Computed values

Au3Pt5 [R-3m] by M06-SX -> calculated band gap 0.00 eV
rock-salt dipotassium disulfide by r2SCAN meta-GGA -> volume 32.8 Å³ per atom
IrTa2 [I4/mmm], uniaxially strained by +1% along [001] by PET-MAD-S 1.6 (machine-learned potential) -> volume 17.0 Å³ per atom
CrNiSi [Pnma], spins 90° spiral by DFT (PBEsol) -> cell parameter a 5.683 Å, cell parameter along the b axis 3.532 Å, length of lattice vector c 6.833 Å, density ρ 6.719 g/cm³, avg. NN distance rNN 2.294 Å; vs experimental value: CrNiSi (Pnma): a = 5.667, b = 3.613, c = 6.887 Å (powder, Guinier X-ray diffraction, on the paper's own axes)
A15 Cr3Ge, uniaxially strained by -0.5% along [111] by DFT (PBEsol) -> volume 11.6 Å³ per atom
SnCs2Cl3Br [I4mm] by HSE06 hybrid DFT (remark: doubtful: it includes the strain energy of another functional's geometry) -> formation energy per atom -1.63 eV atom⁻¹
ordered In0.5Al0.5Te [R-3m] by SevenNet-0 (machine-learned potential) -> formation energy per atom -0.32 eV atom⁻¹
AtIBr2 [Cmc21] by HSE06+D3 (remark: doubtful: it relaxed to a cell whose proportions differ from the given one's by over 8%) -> calculated minimum direct energy gap 2.753 eV, hole effective mass mh* harmonically averaged over directions 2.870 m_e
KH2PO3Se [Cm], +2.4% [100]/[010] shear strain by DFT (PBEsol) -> total energy per atom referenced to zero strain 0.623 meV atom⁻¹, shear stress 0.560 GPa
Al4Ba [I4/mmm] by DFT (PBEsol) (remark: without LO-TO splitting) -> maximum zone-center phonon frequency (no LO-TO splitting) 342 cm-1
Fe6HfGe4Si2 [P6/mmm] by DFT-LDA (remark: doubtful) -> electronic DOS in a window of about ±0.4 eV centered on the Fermi energy 0.945 states/eV per atom, maximum local spin moment 1.239 μ_B
Ga7Ti [Fm-3m], (001)-plane biaxial strain: +0.5% by PBEsol+SOC -> volume 16.5 Å³ per atom
P4Se2S3 [C2/c], fixed As4Se2S3 cell by HSE06+D3(BJ) -> calculated minimum direct energy gap 1.612 eV, median of the energy distribution of optical transitions 5.372 eV
CdSn3Se2Te2 [R3m] by SevenNet-0 (machine-learned potential) (remark: without LO-TO splitting) -> maximum zone-center phonon frequency (no LO-TO splitting) 150 cm-1
PdGe4 [Ccce] by DFT-LDA (remark: doubtful: it includes the strain energy of another functional's geometry) -> formation energy per atom -0.08 eV atom⁻¹
Cu9Pd2Pt [P4/mmm], uniaxially strained by -2% along [100] by EAM (force field) -> volume 12.3 Å³ per atom
SnNa4P2 [R-3m] by r2SCAN meta-GGA -> formation energy per atom -0.27 eV atom⁻¹
AuHf3N [Pm-3m], (110)-plane biaxial strain: +2% by rVV10 -> electronic DOS in a window of about ±0.2 eV centered on the Fermi energy 0.598 states/eV per atom, total energy per atom referenced to zero strain 11.72 meV atom⁻¹, average in-plane stress (σxx + σyy)/2 (tensile > 0) 5.218 GPa
TlCs2I3 [Immm] by DFT-LDA -> average electron effective mass 0.54 m_e
In2CS [P-4m2] by DFT (PBEsol) -> stiffness matrix element C13 67.05 GPa, stiffness matrix element C33 125.9 GPa, stiffness matrix element C44 42.46 GPa, ν_VRH 0.311, vL (polycrystal) 4.932 km/s, S-wave velocity of the polycrystalline material 2.581 km/s
C5H4N2O2 [P21/m] by HSE06+D3(BJ) -> calculated band gap 4.41 eV
Pt7Ni4 [P-1], -1% biaxial strain in the (010) plane by MEAM (force field) -> volume 13.5 Å³ per atom
Mg2Sn3Se2Te3 [Immm] by PBE0 -> calculated band gap 1.19 eV
Ta3Pb4NaO12 [Im-3m] by DFT (PBEsol) -> calculated minimum direct energy gap 2.184 eV
Cd2NF [Fd-3m] by PET-MAD-S 1.6 (machine-learned potential) -> formation energy per atom -0.63 eV atom⁻¹
SnGa5Ba5 [P-6m2] by SG4 -> electronic DOS in a window of about ±0.4 eV centered on the Fermi energy 0.432 states/eV per atom
Ni5Eu [P6/mmm] by DFT (PBEsol) -> net spin moment 0.78 μ_B/atom
C10H6Cl2AuI4N2 [P-1] by r2SCAN+D3(BJ) -> formation energy per atom -0.02 eV atom⁻¹
Ta3Co5 [Cmmm] by DFT (PBEsol) -> cell parameter a 6.847 Å, cell parameter along the b axis 7.737 Å, length of lattice vector c 3.845 Å, density ρ 13.65 g/cm³, avg. NN distance rNN 2.507 Å
Ni4CoSr [P-6m2] by PET-OMat-S (machine-learned potential) -> formation energy per atom 0.05 eV atom⁻¹
LuGa2Al4P7 [Imm2] by DFT (PBEsol) -> volume 21.4 Å³ per atom
Al8PtHgGd2Ge4 [C2/m] by DFT (PBEsol) -> volume 19.8 Å³ per atom